Computed values

At the DFT (PBE) level, alpha-BIBO (+2.25% equibiaxial strain in (100), other strain components zero) (remark: doubtful) shows a m_h* (harmonic average over directions) of 1.675 m_e.
According to PBE+D3(BJ), Zn2AsBr (P2, monoclinic) (under biaxial strain of -1.6% in the (001) plane) (remark: doubtful: the gap is so narrow that the bands may be inverted) has a m_h* (harmonic average over directions) of 0.319 m_e.
At the rev-vdW-DF2 level, tetrabromogermane (GeBr4) (P21/c, monoclinic) (+4.5% equibiaxial strain in (001), other strain components zero) shows an energy relative to the unstrained structure of 5.586 meV/atom and an average in-plane stress (tensile positive) of 0.490 GPa.
When In0.5Ga0.5N (alloy, wurtzite, P63mc) is measured, the band gap is 1.75 eV (film, 295 K, optical absorption). At the DFT (PBEsol) level, ordered In0.5Ga0.5N (P3m1, trigonal) (under biaxial strain of +1.2% in the (0001) plane) shows a computed smallest direct gap of 0.225 eV.
According to DFT (PBEsol), YSc2InN4 (I-4m2, tetragonal) (uniaxial [110] strain of -2%) has an a-axis lattice constant of 4.591 angstrom, a lattice parameter c of 9.291 angstrom, a ρ of 5.933 g/cm^3, an average nearest-neighbor distance ⟨d_NN⟩ of 2.242 angstrom, a shortest Y–neighbor distance in the first coordination shell of 2.298 angstrom and a distance from Y to its farthest first-shell neighbor of 2.401 angstrom.
According to DFT (PBE), Sc2Os3Co2B4 (Pbam) has an a-axis lattice constant of 8.333 angstrom, a cell length b of 9.557 angstrom and a lattice parameter c of 3.050 angstrom.
According to AM05, LiInSeTe (I212121, orthorhombic) (+1.5% equibiaxial strain in (001), other strain components zero) has a conduction-band effective mass of 0.21 m_e.
At the SevenNet-l3i5 (machine-learned potential) level, CuCdZnO3 (P3m1, trigonal) shows a K_0 of 113 GPa.
At the r2SCAN meta-GGA level, Sc5In2N7 (I4/mmm, tetragonal) (+2% equibiaxial strain in (110), other strain components zero) (remark: doubtful) shows a m_h* (harmonic average over directions) of 0.400 m_e.
According to rev-vdW-DF2, VPt2S3Se3 (P3m1, trigonal) (with the lattice vectors of SnPt2S3Se3) has a total magnetic moment per atom of 0.13 μ_B/atom.
According to DFT (PBEsol), delta′-niobium(III) nitride (P63/mmc, hexagonal) has a density of states N(E) averaged over approximately E_F ± 0.2 eV of 0.201 states/eV per atom and a mean magnitude of the group velocity on the Fermi surface of 4.761 10⁵ m/s.
At the r2SCAN meta-GGA level, chalcopyrite magnesium silicon arsenide (I-42d, tetragonal) shows a θ_D from the mean sound velocity of 348.5 K.